Simulation summary

- CoSbO4 [P-421m, #113]: r2SCAN+U mass density 6.27 g/cm³
- Ba2SeF2 [P-3m1, #164]: r2SCAN+rVV10 V/N 26 Å³ per atom
- praseodymium phosphide (PrP) [Fm-3m, #225]: DFT-PBE (remark: 4f levels left out) calculated bandgap energy 0.0 eV
- CrMnTeSeBr [Pnma, #62]: DFT-r2SCAN V/N 25 Å³ per atom
- intermetallic Pd2In [Pnma, #62]: DFT-r2SCAN mass density 10.98 g/cm³, E_hull (compound itself excluded from the hull) -10 meV per atom, atomization energy per atom 4.10 eV per atom, N(E_F) 0.40 per eV per atom
- strontium yttrium silver sulfide (SrYAgS3) [C2/m, #12]: r2SCAN+rVV10 V/N 23 Å³ per atom
- Al3PS3 [Pc, #7]: DFT-HSE06 calculated bandgap energy 3.0 eV
- vanadium chloride (VCl3) [Fddd, #70]: r2SCAN+rVV10 ΔE_f -1.7 eV per atom [observed: VCl3 (R-3): formation enthalpy -143 kcal/mol (298 K)]
- GdPdSi [Pnma]: DFT-r2SCAN V/N 19 Å³ per atom
- FeVO5P [P-1, #2]: r2SCAN+U mass density 3.98 g/cm³
- Ba3Mn2O8 [R-3m]: a Pourbaix diagram (r2SCAN+U, with tabulated energies of ions and oxides) maximum fraction of atoms other than O and H dissolved or released as gas at pH 14 between 0.6 and 1.5 V 100 %, volume ratio of oxygen-containing solid products to the parent phase at its least stable potential between 0.6 and 1.5 V at pH 14 0.3, largest thermodynamic driving force for aqueous decomposition at pH 14 over the 0.6 to 1.5 V potential window 0.23 eV per atom
- NbF4 [I4/mmm], bands: r2scan: DFT-r2SCAN frontier d-band width W 2.08 eV, t_max (frontier d bands) 0.255 eV, frontier d-level spread 0.00 eV
- RbCu2F6 [I41/amd]: DFT-r2SCAN maximum atomic magnetic moment μ_max 0.98 Bohr magnetons, spontaneous magnetization 0.00 T, absolute spin polarisation at the Fermi level 0.0 %, energy gain of the FM state over the most stable alternative spin configuration -41 meV per magnetic atom
- thallium lead chloride (TlPb7Cl15) [R3m, #160]: r2SCAN+rVV10 total magnetic moment per atom 0.0 Bohr magnetons per atom
- sodium chromium nitride (Na2CrN2) [Ibam, #72]: DFT-r2SCAN V/N 13 Å³ per atom
- sodium beryllium boride (NaBeB6) [R-3m, #166]: DFT-PBE total magnetic moment per atom 0.0 Bohr magnetons per atom
- barium chromium fluoride (BaCrF6) [R-3m, #166]: DFT-PBE maximum atomic magnetic moment μ_max 1.58 Bohr magnetons, spontaneous magnetization 0.20 T, absolute spin polarisation at the Fermi level 100 %, energy gain of the FM state over the most stable alternative spin configuration 1 meV per magnetic atom
- scandium tin fluoride (Sc2SnF8) [Cmc21, #36]: r2SCAN+rVV10 bulk modulus B_0 30 GPa
- lithium chromium sulfide (LiCr5S8) [C2/m, #12]: a learned potential, which relaxed it where DFT didn't MLIP-relaxed volume 16.64 Å³ per atom, formation energy E_f from a purely MLIP-based relaxation -0.901 eV per atom, MLIP E_hull (MLIP-relaxed structure) 81 meV per atom
- ZrSeCl [P-1, #2]: r2SCAN+rVV10 ΔE_f -1.8 eV per atom
- L12 Pt3Sc [Pm-3m, #221]: DFT-PBE calculated bandgap energy 0.0 eV
- intermetallic Sc2CoGa8 [P4/mmm, #123]: DFT-r2SCAN mass density 6.60 g/cm³, E_hull (compound itself excluded from the hull) -3 meV per atom, atomization energy per atom 3.69 eV per atom, N(E_F) 0.32 per eV per atom
- CrF2 [C2/m]: DFT-PBE mass density 3.01 g/cm³, atomization energy per atom 4.30 eV per atom [observed: CrF2 (P21/c): density 3.79 g/cm³ (298 K), cohesive energy 4.75 eV per atom (heats of formation)]
- Tl2TeCl6 [Fm-3m, #225]: DD-RSH-CAM with spin-orbit coupling calculated bandgap energy 3.8 eV